Within GFN1-xTB (tight binding), hexagonal ordered Ge0.75Si0.25 (P6_3mc, #186) is found to have a volume of 23.7 A^3/atom. trigonal AlFeNAs (P3m1, #156) was studied in DFT-PBE (remark: not the ground state), where its volume equals 15.8 A^3/atom. CoNiCu (P3m1) (-2.4% uniaxial strain along [11-20]) was studied in DFT-PBE, where its volume equals 11.1 A^3/atom. monoclinic TiSrGeO5 (P2_1/c, #14) was studied in rigid-ion Morse (force field) (remark: doubtful), where its volume equals 13.1 A^3/atom. Experiment gives TiSrGeO5 (P21/c) a volume of 12.75 Å³/atom (diffraction). rhombohedral ordered Si0.5Sn0.5 (R-3m, #166) was studied in DFT-PBEsol, where its volume equals 26.9 A^3/atom. trigonal WTaZrC3 (P-3m1, #164) (P-3m1 order with 0% unlike pairs) was studied in DFT-PBEsol, where its volume equals 11.2 A^3/atom. YScSn (I4/mmm) was studied in DFT (LDA), where its volume equals 24.7 A^3/atom. tetragonal AuNaCs2Cl6 (I4/mmm, #139) (at 1.5 GPa) was studied in DFT-PBE, where its volume equals 29.6 A^3/atom.